formula; symmetry; system; method; result; observed
AuAlS2; C2/c; -0.75% (001) biaxial strain; r²SCAN; "a-axis lattice constant 14.40 Å; unit-cell parameter b 3.528 Å; c 6.175 Å; ρ_calc 6.354 g/cm^3; ⟨dNN⟩ 2.332 Å; minimum first-shell coordination distance d_min of Al 2.363 Å"; -
MgCu2SiS4; I-42m; +1.5% (001) biaxial strain; r²SCAN; "a-axis lattice constant 5.472 Å; c 10.03 Å; ρ_calc 3.403 g/cm^3; ⟨dNN⟩ 2.229 Å; minimum first-shell coordination distance d_min of Cu 2.307 Å; first-shell Cu bond distance (max.) 2.307 Å"; unstrained MgCu2SiS4 (orthorhombic, Pmn21): density = 3.392 g/cm³ (from X-ray cell)
Cs2ScAlTe4; C2; +1% biaxial strain in the (001) plane; r²SCAN; "a-axis lattice constant 8.539 Å; unit-cell parameter b 13.76 Å; c 6.613 Å; ρ_calc 3.950 g/cm^3; ⟨dNN⟩ 3.001 Å; minimum first-shell coordination distance d_min of Te 2.639 Å"; -
NaO; C2/m; -; r²SCAN; "a-axis lattice constant 6.476 Å; unit-cell parameter b 4.178 Å; c 4.376 Å; ρ_calc 2.396 g/cm^3; ⟨dNN⟩ 1.915 Å; mean separation ⟨d⟩ between sodium and its 5 closest neighbors 2.321 Å"; NaO (P-62m): density = 2.61 g/cm³
A15 Ti3Pt; -; 1.5 GPa; r²SCAN; "a-axis lattice constant 5.008 Å; ρ_calc 8.957 g/cm^3; ⟨dNN⟩ 2.578 Å; minimum first-shell coordination distance d_min of Ti 2.504 Å; first-shell Ti bond distance (max.) 3.067 Å; dilatation ΔV/V -0.865 %"; Ti3Pt (A15, Pm-3n) at ambient pressure: a = 5.024 Å
HgPbSe2; P-4m2; +3% (110) biaxial strain; HSE06; "a-axis lattice constant 4.522 Å; c 6.822 Å; ρ_calc 6.758 g/cm^3; ⟨dNN⟩ 2.773 Å; minimum first-shell coordination distance d_min of Se 2.710 Å; first-shell Se bond distance (max.) 2.965 Å"; -
Zn6S5Te; P3m1; -; r²SCAN; "a-axis lattice constant 3.893 Å; c 19.18 Å; ρ_calc 4.485 g/cm^3; ⟨dNN⟩ 2.356 Å"; -
Be3Zn3S5Se; P3m1; -1% biaxial strain in the (0001) plane; r²SCAN; "a-axis lattice constant 3.621 Å; c 18.20 Å; ρ_calc 3.717 g/cm^3; ⟨dNN⟩ 2.193 Å; minimum first-shell coordination distance d_min of Zn 2.278 Å; first-shell Zn bond distance (max.) 2.356 Å"; -
Ba4Pt2ZnCuSb4; Imm2; -3% uniaxial strain along [001]; r²SCAN; "a-axis lattice constant 4.679 Å; unit-cell parameter b 19.70 Å; c 7.739 Å; ρ_calc 7.240 g/cm^3; ⟨dNN⟩ 2.877 Å; minimum first-shell coordination distance d_min of Sb 2.586 Å"; -
NaAg4Cl5; I4/mmm; under uniaxial strain of +0.75% in the [001] direction; HSE06; "a-axis lattice constant 3.958 Å; c 28.25 Å; ρ_calc 4.740 g/cm^3; ⟨dNN⟩ 2.799 Å; minimum first-shell coordination distance d_min of Na 2.799 Å; first-shell Na bond distance (max.) 2.844 Å"; -
Ba2PtGa; R3m; -; r²SCAN; "a-axis lattice constant 4.517 Å; c 26.55 Å; ρ_calc 5.729 g/cm^3; ⟨dNN⟩ 2.983 Å"; -
C54 TiSi2; Fddd; -0.8% (100) biaxial strain; r²SCAN; "a-axis lattice constant 4.793 Å; unit-cell parameter b 8.165 Å; c 8.450 Å; ρ_calc 4.179 g/cm^3; ⟨dNN⟩ 2.515 Å; minimum first-shell coordination distance d_min of Ti 2.530 Å"; "TiSi2 (Fddd): a = 4.8, b = 8.27, c = 8.55 Å (quoted from Rosenkranz and Frommeyer, on the paper's own axes); unstrained TiSi2 (C54, Fddd): density = 4.126 g/cm³ (X-ray)"